BEEF-vdW predicts that MnS2 (P-3m1) (remark: doubtful: the gap is so narrow that the bands may be crossed or inverted) has a calculated band gap of 0.1 eV. In experiments on MnS2 (Pa-3), the band gap is 2.0 eV (approximate value quoted from Zhou et al.).
HSE06+D3 gives Li2TiI6 (R-3) (remark: without LO-TO splitting) a top optical phonon of 283 cm⁻¹.
HSE06 gives ZnMnSn (P4/nmm) (remark: not the ground state) a transverse speed of sound in a polycrystal of 2.200 km/s and an elastic Debye temperature of 270.2 K.
r2SCAN predicts that BaCaAuAs (F-43m) (remark: without LO-TO splitting) has a top optical phonon of 134 cm⁻¹.
PET-OMat-S+D3(BJ) (machine-learned potential) gives HfZr3Cl8 (R3m) a bulk modulus of 42 GPa.
r2SCAN predicts that Zn2GaNO2 (Cmc21) has a hole mass (harmonic mean over directions) of 0.664 m_e.
r²SCAN+D3(BJ) gives TaWMo2S8 (P3m1) (remark: without LO-TO splitting) a top optical phonon of 465 cm⁻¹.
HSE06 gives GaAl2BP4 (Pmm2) a calculated smallest direct gap of 1.673 eV.